First-principles data

C$_2$Li$_2$MnO$_6$ (Fdd2) by HSE06 => formation enthalpy -1.8 eV/atom
NSc$_4$Sn$_2$ (I4/mmm), (001) surface by r2SCAN (remark: on (001), C next to Sc, H to Sc and Sn) => E$_a$(CH$_4$* dissociation, r2SCAN) 1.73 eV, r2SCAN E$_{act}$ for surface dissociation of CH$_4$ (gas-phase initial state) 1.548 eV, r2SCAN transition-state energy for CH$_4$ dissociation 1.55 eV
C$_2$CsN$_5$ (C2/c), (10$\bar{2}$) surface by r2SCAN => E$_{surf}$ 0.1 J/m^2
IrO$_4$Tm (P2$_1$/c) by r2SCAN => Wulff shape elongation 1.09, equilibrium morphology flatness 1.12, surface area fraction of the dominant form on the equilibrium crystal shape 17 %, weighted surface energy γ̄ (Wulff shape) 1.37 J/m^2, 5 nm particle formation energy -2.029 eV/atom, equilibrium crystal shape (ECS) sphericity Ψ 0.93
In$_3$Mg$_2$Na$_3$ (R$\bar{3}$m) by r2SCAN+rVV10 => weighted surface energy γ̄ (Wulff shape) 0.49 J/m^2, surface area fraction of the dominant form on the equilibrium crystal shape 30 %, equilibrium morphology flatness 1.352, Wulff shape elongation 1, equilibrium crystal shape (ECS) sphericity Ψ 0.93, 5 nm particle formation energy -0.041 eV/atom
Ga$_2$GeS (I$\bar{4}$2d), point defect Sb$_{\mathrm{Ge}}$ by a hydrogen-like model (on r2SCAN's band mass) (remark: a hydrogen-like estimate) => E$_C$ − E$_D$ (HSE06) 0.01 eV, HSE06 ionization energy of the deepest defect level, measured from the nearer band edge 0.01 eV
C$_2$SiV$_5$ (I4/mcm), dilute-limit Ru incorporation by r2SCAN => dilute heat of solution of Ru 1.09 eV, Ru solution enthalpy at saturation 2.03 eV, ΔV$_{rel}$(Ru) 0.9 Å^3
cobalt titanium trioxide (R32) by r2SCAN => cell volume per atom 10 Å^3/atom [measured: CoTiO3 (R-3): volume = 10.31 Å³/atom (diffraction)]
AgDyTe$_2$ (P$\bar{4}$2$_1$m) by derived from a search for surface states (r2SCAN+rVV10) (remark: 4f levels left out) => semi-local surface gap normalised to the bulk value, E$_g$,surf/E$_g$,bulk 100 %
Al(OH)3 (P212121) by an optimally tuned hybrid (PBE-based) => calculated energy difference ΔE$_g$ between the smallest direct and fundamental band gaps using the optimally tuned (OT) hybrid 0.03 eV, tuned short-range exact-exchange admixture 38.6 %, spatial spread of the Wannier orbital on which the hybrid functional is tuned 0.79 Å²
CdInSbTe (Pmm2) by r2SCAN => D$_{calc}$ 5.58 g cm⁻³, formation energy with respect to competing phases 57 meV/atom, atomisation energy per atom 2.42 eV/atom
pyrochlore yttrium dititanate by r2SCAN+rVV10 for the defects, against the other code's G0W0 band edges => Fermi-level limit for hole doping measured upward from the one-shot GW valence band top 1.66 eV, n-type pinning energy below the G0W0 conduction band minimum 0.37 eV